DFT results

1. In4TeS [Cm], 1/1 SL: r²SCAN calculated band-gap energy 0.00 eV
2. SnSeS [Pc], 2/2 SL: DD-RSH-CAM (remark: doubtful: differences from other cells or methods may come from unequal k-meshes, smearings or other settings) calculated band-gap energy 3.11 eV [measured: SnSeS (alloy, P-3m1): band gap 1.59 eV (nanostructure, diffuse reflectance)]
3. RhPt2AlGa [Cmmm], 1/1 SL: HSE calculated band-gap energy 0.00 eV
4. GaAlSeS, sheet, two layers, parallel, Se over S: rVV10 calculated band-gap energy 1.61 eV
5. SrMgPH [P-6m2]: HSE (remark: doubtful: the cell's symmetry or starting geometry may have kept it from a lower structure) calculated band-gap energy 2.32 eV
6. NbSeS [R3m], 4/4 SL: HSE12 calculated band-gap energy 0.00 eV
7. TiTaWCo [F-43m]: HSE calculated band-gap energy 0.00 eV
8. MgYCuAsP [P3m1], 2 + 2 superlattice: mBJ calculated band-gap energy 0.42 eV
9. Pb3S2I2 [C2/m]: GGA-PBEsol calculated band-gap energy 1.26 eV
10. PtAuAl [Cmme], 2/2 SL: GGA-PBEsol calculated band-gap energy 0.00 eV
11. AuGaS2 [I-42d]: r²SCAN calculated band-gap energy 0.34 eV
12. orthorhombic PdSn: HSE calculated band-gap energy 0.00 eV [measured: band gap 0 eV (B31, a metal, no gap)]
13. Ti2Mn [I4/mmm]: TPSS calculated band-gap energy 0.00 eV
14. Zr2CN [P4/mmm], 1/1 SL: HSE calculated band-gap energy 0.00 eV
15. RuCoCuGa [P4mm]: HSE calculated band-gap energy 0.00 eV
16. TiZnMg2 [P4/mmm]: HSE calculated band-gap energy 0.00 eV
17. CaMgGeSiN4 [I-4], 1/1 SL: DD-r²SCANH calculated band-gap energy 5.00 eV
18. zirconia (ZrO2) [Pnma]: GGA-PBEsol calculated band-gap energy 4.10 eV [measured: ZrO2 (phase not stated): band gap 5.8 eV (indirect)]
19. titanium disulfide (TiS2) [I-42d]: HSE calculated band-gap energy 2.27 eV [measured: TiS2 (1T, P-3m1): band gap 0.17 eV]
20. Y6Ru4ZnCd [P4/mmm], 1/1 SL: SCAN calculated band-gap energy 0.00 eV
21. Mg2Zn2Cd2S4TeSe [Cm], 1/1 SL: mTASK calculated band-gap energy 2.56 eV
22. MgTaAu2 [P4/mmm]: OFR2 calculated band-gap energy 0.00 eV
23. VWO4 [Pmn21], 2/2 SL: PBEsol+DMFT calculated band-gap energy 0.00 eV
24. RuNi [P4/nmm]: PBEsol+DMFT calculated band-gap energy 0.00 eV
25. LiRuNiGa [F-43m]: SCAN calculated band-gap energy 0.00 eV
26. Mg2Cd4S4TeSe [Cm]: HSE03 calculated band-gap energy 1.17 eV
27. Sr2La2CoRh [Amm2], 1/1 SL: HSE calculated band-gap energy 0.00 eV
28. chalcopyrite ZnGeAs2 [I-42d]: HSE12 calculated band-gap energy 1.31 eV [measured: band gap 1.15 eV (chalcopyrite, 300 K)]
29. CoPdMnNi [R-3m], 4/4 SL: GGA-PBEsol calculated band-gap energy 0.00 eV
30. Cs2AuCuSe2 [C2/m]: DD-r²SCANH calculated band-gap energy 3.35 eV
31. ScTaN2 [R3m]: HSE (remark: doubtful) calculated band-gap energy 0.36 eV
32. PtNi4 [I4/m]: GGA-PBEsol calculated band-gap energy 0.00 eV